Calculated properties

| formula | symmetry | case | observed | method | remark | result |
|---|---|---|---|---|---|---|
| GaAlAsSb | #156 | - | - | DFT-PBEsol | - | lowest optical phonon at the zone centre (negative if imaginary) 46.12 cm⁻¹ |
| Hf2Zn | #139 | - | - | DFT (LDA) | - | density of states within about 0.2 eV of the Fermi level 0.801 states/eV per atom; mean Fermi velocity 3.819 10⁵ m/s |
| ScInNb2O8 | #3 | - | - | DFT-PBEsol | - | mean electron mass 1.81 electron masses |
| PbAl2TiO6 | #155 | at 6 gigapascals | - | DFT-r2SCAN | - | lattice constant a 5.180 Å; lattice constant c 12.86 Å; density 6.751 g/cm³; mean distance to the nearest neighbour 1.909 Å; mean distance from the Al site to its 6 nearest neighbours 1.909 Å |
| rock-salt InSb | - | - | InSb (zinc blende, F-43m): band gap 0.24 eV | DFT-HSE06 | - | calculated band gap 0.0 eV |
| InGa2Al2P5 | #44 | -3.6% (010) biaxial strain, out-of-plane dimension fixed | - | DFT (LDA) | - | calculated band gap 0.9 eV |
| Mn3Al | #225 | - | Mn3Al (Fm-3m): a = 5.79 Å (film, 50 nm, X-ray diffraction) | DFT-PBE | not the ground state | lattice constant a 5.720 Å; density 6.807 g/cm³; mean distance to the nearest neighbour 2.477 Å |
| NbCoAl10 | R-3 | - | - | DFT-PBEsol | - | density 3.834 g/cm³; mean distance to the nearest neighbour 2.677 Å; lattice constant a 4.919 Å; lattice constant c 26.14 Å; mean distance from the Nb site to its 12 nearest neighbours 2.804 Å |